When MgZnPbSnS4 (space group P2/m, No. 10) (+1.2% strain applied along the [010] axis) is calculated with r2SCAN+rVV10, the energy relative to the unstrained cell is 0.634 meV/atom and the uniaxial stress, positive in tension is 0.807 GPa.
When Al3PSb2 (space group I-4m2, No. 119) (-1% (110) biaxial strain) is calculated with vdW-DF-C09, the energy relative to the unstrained cell is 1.508 meV/atom and the mean in-plane stress, positive in tension is -0.939 GPa.
We ran BEEF-vdW on Sc3NiGa3Ge2 (scandium nickel gallium germanide) (space group P-62m, No. 189) and found that its volume is 17 Å³/atom.
We ran optB88-vdW on InAl3N3As (space group P3m1, No. 156) and found that its volume is 15 Å³/atom.
When ZrSn5N8 (zirconium tin nitride) (space group R-3m, No. 166) is calculated with PBEsol (remark: without LO-TO splitting), the highest zone-center phonon frequency is 731 cm-1.
We ran rVV10 on solid hydrogen peroxide (HO) (space group P4_12_12, No. 92) (+2.4% (110) biaxial strain) (remark: doubtful: two programs disagree under rVV10) and found that its volume is 8 Å³/atom. In experiments on unstrained HO (P41212), the volume is 8.24 Å³/atom (diffraction).
We ran N12-SX on Ag3TaS3Te (space group R3m, No. 160) and found that its computed band gap is 2.6 eV.
When CaSnSe2 (space group P4/mmm) is calculated with PBEsol, the density is 5.061 g/cm³, the mean distance to the nearest neighbour is 2.959 Å, the mean distance from Sn to its 6 nearest neighbours is 2.962 Å and the mean distance from Ca to its 6 nearest neighbours is 2.962 Å.
When Ge2TiNbO6 (space group R3, No. 146) is calculated with r2SCAN+rVV10 (remark: without LO-TO splitting), the highest zone-center phonon frequency is 687 cm-1.
When AgSnSeF (space group P4/nmm, No. 129) is calculated with LDA (remark: doubtful: it includes the strain energy of another functional's geometry), the formation energy is -1.0 eV/atom.
When Cd4SSe3 (space group I-42m, No. 121) is calculated with LDA, the computed smallest direct gap is 0.391 eV.
When Ti6O (titanium oxide) (space group P-31m, No. 162) (+2% (11-20) biaxial strain) is calculated with SevenNet-l3i5 (machine-learned potential) (remark: without LO-TO splitting), the highest zone-center phonon frequency is 427 cm-1.